How well do first-principles methods describe Ho5Rh3 (P63/mcm)?

Volume: calculated: r2SCAN 22.51 Å³/atom | measured: 22.50 Å³/atom (diffraction)